Compound  Symmetry  System  Functional  Remark  Result  lab value
Cu4AlGaO7  P63/mmc  -  MGGAC  -  electronic density of states near the Fermi level (within about 0.4 eV) 0.471 states/eV per atom; near-E_F spin polarization -84.63 %; highest spin moment of any atom 0.667 μ_B  -
ZnMnBaF6  P312  -  DFT-PBEsol  -  highest spin moment of any atom 4.444 μ_B  -
GaBr2I  C2/m  -  DFT (LDA)  -  conduction-band effective mass 1.38 m0  -
CdLaCsTe3  Cmcm  -  hybrid DFT (HSE06)  -  formation energy -1.4 eV/atom  -
In2Te3  Fmm2  -  r2SCAN+D3(BJ)  -  formation energy -0.4 eV/atom  In2Te3 (F-43m): formation enthalpy = -45.8 kcal/mol (298 K)
ordered RbNaAuSb0.5P0.5  Pm  -  DFT-PBEsol  -  onset energy of strong light absorption (abs. coeff. 10/μm) 1.409 eV; reflectivity at 589 nm 39.70 %; real part of the complex refractive index at 589 nm 3.765; optical extinction coefficient at a wavelength of 589 nm 1.506; real part of the complex refractive index at 193 nm 1.047; optical extinction coefficient at a wavelength of 193 nm 1.321  -
Au2Sc3Si4  C2/m  -  SevenNet-l3i5 (machine-learned potential)  -  Hill-averaged shear modulus G_H 23.77 GPa; Hill-averaged Young's modulus 65.80 GPa; ν (Hill average) 0.384; polycrystalline longitudinal elastic wave velocity v_l 4.354 km/s; speed of sound (shear waves, polycrystal) 1.888 km/s; Debye temperature from elastic constants 243.4 K  -
ordered Pb3Cd2Se2Te0.5S2.5  Pm  -  PET-MAD-S 1.6 (machine-learned potential)  -  formation energy -0.7 eV/atom  -
Pd4Te3SeBr8  Cm  on the lattice of Pd4Te3SeI8  rev-vdW-DF2  -  computed bandgap 0.8 eV  -
CS14  R-3m  at 1.5 GPa  rev-vdW-DF2  -  mean atomic volume 23 Å³ per atom  CS14 (R-3m) at ambient pressure: volume = 25.30 Å³/atom (diffraction)
ordered Mg0.5Zn0.5ZrPt2  R3m  R3m order with 25% unlike pairs  r2SCAN+SOC  doubtful: it includes the strain energy of another functional's geometry  formation energy -0.9 eV/atom  -
In3S4  C2/m  -  DFT (r2SCAN)  -  mean atomic volume 23 Å³ per atom  In3S4 (Fd-3m): volume = 22.02 Å³/atom (diffraction)
CuNb8  I4/mmm  -  PET-OMat-S (machine-learned potential)  -  elastic stiffness constant C44 34.53 GPa; ν (Hill average) 0.398; polycrystalline longitudinal elastic wave velocity v_l 5.114 km/s; speed of sound (shear waves, polycrystal) 2.109 km/s; Debye temperature from elastic constants 272.5 K  -
CoZrGe  Pnma  +2% uniaxial strain along [010]  hybrid DFT (HSE06)  -  mean atomic volume 15 Å³ per atom  -
V4Hf3N7  C2/m  -  hybrid DFT (HSE06)  -  mean atomic volume 10 Å³ per atom  -
ordered Ti2MnRh2AuAl1.5Ga0.5  Fmm2  +1.5% uniaxial strain along [010]  hybrid DFT (HSE06)  -  computed bandgap 0.0 eV  -
trigonal BaSi2  P-3m1  -0.75% biaxial strain in the (11-20) plane  DFT (r2SCAN)  -  (11-20) out-of-plane strain 0.394 %  -
Ru8Ir  I4/mmm  -  SevenNet-l3i5 (machine-learned potential)  without LO-TO splitting  highest-frequency Γ mode without LO–TO splitting 221 cm⁻¹  -
Ti6In2N  P-3m1  -  DFT (r2SCAN)  -  mean atomic volume 16 Å³ per atom  -
CaOF  C2/m  +1.2% biaxial strain in the (001) plane  hybrid DFT (HSE06)  -  conduction-band effective mass 0.96 m0  -
Fe2V3  P4/mmm  -  PET-OMat-S (machine-learned potential)  -  lowest optical phonon frequency at Γ (imaginary shown as negative) 70.89 cm⁻¹  -
Pt3V2S6Se4  P3m1  -  r2SCAN+D3(BJ)  -  mass per unit volume 6.817 g/cm³; average nearest-neighbour interatomic distance 2.434 Å; unit-cell parameter a 3.524 Å; c lattice constant 27.07 Å; average V-site bond length (6 nearest neighbors) 2.465 Å  -
W3Mo4  Fmm2  +1.6% uniaxial strain along [001], other dimensions held  EAM (force field)  -  E_strain 5.775 meV atom⁻¹; uniaxial stress (tension positive) 7.223 GPa  -
ordered Mg6ZnIn1.5Ga0.5  P-6  -  hybrid DFT (HSE06)  -  mean atomic volume 21 Å³ per atom  -